First-principles data

intermetallic MgNi₂In in #225, lattice parameters set to MgAg₂In values / GGA-PBE (remark: without LO-TO splitting) / highest zone-center phonon: 162 cm-1
InGaSe2 in R3m / PBE+D3(BJ) (remark: without LO-TO splitting) / highest zone-center phonon: 263 cm-1
SiSe2 in P3121, -1% biaxial strain in the (0001) plane / PET-OMat-S+D3(BJ) (machine-learned potential) (remark: without LO-TO splitting) / highest zone-center phonon: 433 cm-1 [expt.: unstrained SiSe2 (bulk chain structure of edge-sharing tetrahedra, Ibam): highest zone-centre phonon = 515 cm⁻¹ (Raman)]
ordered Ta₀.₄Nb₀.₆C in #166 / PET-OMAD-S (machine-learned potential) (remark: without LO-TO splitting) / highest zone-center phonon: 672 cm-1
Hg₃S₂Te in #156, lattice parameters set to Cd₃S₂Te values / GGA-PBE (remark: without LO-TO splitting) / highest zone-center phonon: 260 cm-1
2H-SiC in P63mc, +1.5% biaxial strain in the (10-10) plane / GGA-PBEsol (remark: without LO-TO splitting) / highest zone-center phonon: 796 cm-1 [expt.: unstrained SiC (3C (zinc blende), F-43m): highest zone-centre phonon = 797.5 cm⁻¹ (292 K, FTIR reflectance)]
rhombohedral GeTe, pressurized to 1.5 GPa / DFT-LDA (remark: without LO-TO splitting) / highest zone-center phonon: 122 cm-1 [expt.: GeTe (R3m) at ambient pressure: highest zone-centre phonon = 123 cm⁻¹ (Raman)]
cubic perovskite PbMoO3 in Pm-3m / GGA-PBEsol (remark: without LO-TO splitting) / highest zone-center phonon: 583 cm-1
CSi3 in R3m / GFN1-xTB (tight binding) (remark: doubtful: it relaxed to a cell whose proportions differ from the given one's by over 8%; without LO-TO splitting) / highest zone-center phonon: 636 cm-1
intermetallic WPt₃ in #139, (001) plane strained biaxially by -0.75% / EAM (force field) (remark: without LO-TO splitting) / highest zone-center phonon: 154 cm-1
rock-salt VC in Fm-3m / revPBE (remark: without LO-TO splitting) / highest zone-center phonon: 530 cm-1
YPdGe in F-43m / PET-MAD-S 1.6 (machine-learned potential) (remark: without LO-TO splitting) / highest zone-center phonon: 179 cm-1
rutile-type NiF₂, (001) plane strained biaxially by +1% / GGA-PBEsol (remark: doubtful; without LO-TO splitting) / highest zone-center phonon: 418 cm-1
ordered ZnSe₀.₅Te₀.₅ in #160 / RPBE (remark: without LO-TO splitting) / highest zone-center phonon: 188 cm-1
intermetallic PtCoAl₄ in #123 / MACE-MPA-0 (machine-learned potential) (remark: without LO-TO splitting) / highest zone-center phonon: 374 cm-1
intermetallic RuWMo₂ in #225 / GGA-PBE (remark: without LO-TO splitting) / highest zone-center phonon: 168 cm-1